Computed values

[HSE06, corrected for spin-orbit coupling] KAg2SbS4 (space group I-42m): E_form = -0.5 eV/atom
[optB86b-vdW] Ba2BiInSe5 (space group Cmc21): E_form = -1.3 eV/atom
[BLYP] Heusler Ni2NbGa (space group Fm-3m): E_form = -0.3 eV/atom
[vdW-DF3-opt2] tetragonal thallium monoselenide: lattice parameter a = 8.024 angstrom, unit-cell edge length c = 7.058 angstrom [expt.: a = 8.036 Å (B37 type, X-ray diffraction)]
[revPBE] chalcopyrite zinc germanium phosphide: elastic constant C33 = 114 GPa, elastic constant C44 = 60.9 GPa, elastic constant C66 = 59.6 GPa
[HSE06+D3] fcc iridium: Debye temperature θD = 486 K [expt.: Debye temperature 420 K (low-temperature value)]
[rev-vdW-DF2] chalcopyrite ZnSnAs2 (space group I-42d): bulk modulus B0 = 56 GPa
[rev-vdW-DF2] β-HfB2O5: lattice parameter a = 4.393 angstrom, unit cell dimension b = 6.928 angstrom, unit-cell edge length c = 8.995 angstrom, crystallographic angle β = 90.75 ° [expt.: a = 4.384, b = 6.905, c = 8.973 Å (X-ray diffraction, on the paper's own axes)]
[LAK] β-palladium hydride: lattice parameter a = 4.188 angstrom [expt.: a = 4.095 Å (powder, 100 K, X-ray diffraction)]
[r2SCANh] cubic niobium-tin: net magnetization = 0.2 μB per atom
[r2SCAN0] cristobalite-type BPO4 (space group I-4) (remark: of the electrons alone, at long wavelengths): RI = 1.56, birefringence = 0.00499 [expt.: refractive index 1.597 (high-cristobalite type, at 589 nm, mean index), size of the birefringence 0.0056 (at 589 nm)]
[MS2] Nd2Zr2O7 (space group Fd-3m): cell volume per atom = 14 Å³ per atom [expt.: volume 13.86 Å³/atom (diffraction)]
[MS2] molybdenum borocarbide (space group Cmcm): cell volume per atom = 10 Å³ per atom
[PBEsol] D022 VAl3 (space group I4/mmm): site-resolved spin magnetic moment of V = 0.00 Bohr magnetons
[r2SCAN] BaGa2Ge2O8 (space group P21/c): lattice parameter a = 8.794 angstrom, unit cell dimension b = 9.954 angstrom, unit-cell edge length c = 9.372 angstrom, crystallographic angle β = 90.32 °
[PBEsol] europium(II,III) sulfide (space group I-43d): site-resolved spin magnetic moment of Eu = 6.41 Bohr magnetons
[HISS] RbSn2Br5 (space group I4/mcm), on the r2SCAN+rVV10 structure: computed minimum direct band gap = 3.54 eV [expt.: optical gap 3.2 eV (powder, optical spectroscopy)]
[r2SCAN+D3] L21 Ni2TiIn: site-resolved spin magnetic moment of Ni = 0.00 Bohr magnetons, site-resolved spin magnetic moment of Ti = 0.00 Bohr magnetons
[r2SCAN+rVV10] BaCuB2O5 (space group C2) (remark: in its own antiferromagnetic order): net magnetization = 0.0 μB per atom
[optB86b-vdW] cubic boron antimonide: cell volume per atom = 18 Å³ per atom
[LAK] schafarzikite (FeSb2O4): site-resolved spin magnetic moment of Fe = 3.46 Bohr magnetons [expt.: ordered moment 3.8 μB (for Fe, 4.2 K)]
[B3LYP] strontium nitrate (space group Pa-3): computed minimum direct band gap = 6.12 eV
[HSE06+D3] BaIn2O4 (space group P21/c): lattice parameter a = 10.311 angstrom, unit cell dimension b = 5.789 angstrom, unit-cell edge length c = 14.312 angstrom, crystallographic angle β = 109.97 °
[optB88-vdW] delafossite palladium cobaltate (space group R-3m): lattice parameter a = 2.852 angstrom, unit-cell edge length c = 17.855 angstrom [expt.: a = 2.83, c = 17.745 Å (3R delafossite, powder X-ray diffraction)]
[HSE06] ceria (CeO2): bulk modulus B0 = 208 GPa [expt.: bulk modulus 204 GPa (fluorite, 300 K)]
[BLYP] cubic cobalt(II,III) oxide: cell volume per atom = 10 Å³ per atom [expt.: volume 9.37 Å³/atom (diffraction)]
[BLYP] B33 HfPt (space group Cmcm): E_form = -1.2 eV/atom [expt.: formation enthalpy -226 kJ/mol (experimental value quoted from Gachon et al.)]
[optB88-vdW] bismuth tantalate (space group Pnna): E_form = -2.5 eV/atom
[RPBE] beta-NaFeO2-type lithium thiogallate: lattice parameter a = 6.681 angstrom, unit cell dimension b = 8.039 angstrom, unit-cell edge length c = 6.381 angstrom [expt.: a = 6.516, b = 7.864, c = 6.221 Å (powder X-ray diffraction, on the paper's own axes)]
[LDA] Ta5Ge3 (space group I4/mcm): E_form = -0.4 eV/atom
[SCAN] thallium(I) oxide (space group R-3m): lattice parameter a = 3.537 angstrom, unit-cell edge length c = 38.846 angstrom [expt.: a = 3.516, c = 37.84 Å (diffraction)]
[AM05] disilicon dinitride oxide (space group Cmc21): orientation-averaged shear modulus G = 93.7 GPa, isotropic modulus of elasticity E = 227 GPa, isotropic transverse contraction ratio = 0.210, elastic constant C11 = 306 GPa, elastic constant C12 = 79.4 GPa, elastic constant C13 = 50.6 GPa [expt.: shear modulus 100 GPa (ceramic, 99.6% dense), Young's modulus 222 GPa (ceramic, hot pressed with 5 wt% MgO, 99% dense), Poisson's ratio 0.2 (ceramic, extrapolated to zero porosity, MgO additive, ultrasonic phase comparison)]